Ti$_{2}$WRh$_{9}$ in R3m, no. 160, neutral Rh vacancy by r²SCAN -> vacancy-induced change in total magnetic moment 0.00 μ_B
Bi$_{3}$InS$_{6}$ in P2$_{1}$/m, no. 11, neutral S vacancy, S-rich limit by HSE06+D3 -> defect formation energy 1.7 eV
PbSb2O6-type SrSb$_{2}$O$_{6}$ by HSE06 -> calculated band gap 4.8 eV [experimental value: band gap 5.0 eV (powder, optical)]
ScNiSi in Pnma, no. 62 by r²SCAN -> V/N 15 A^3/atom [experimental value: volume 14.81 Å³/atom (diffraction)]
TlCaBr$_{3}$ in Cmcm, no. 63 by HSE06 -> calculated band gap 4.5 eV
Li$_{2}$MgSi in P$\bar{4}$3m, no. 215 by r2SCAN+rVV10 -> crystal density 1.73 g/cc, energy above the lowest-energy combination of other phases -23 meV/atom, cohesive energy of the solid 2.75 eV per atom
FeZrCl$_{6}$(0001) slab in P$\bar{3}$1c, no. 163 by r2SCAN+rVV10 -> valence band maximum below the vacuum level 6.0 eV
BaGdO$_{2}$(10$\bar{1}$7) slab in R$\bar{3}$m, no. 166 by r2SCAN+rVV10 -> work function φ 2.5 eV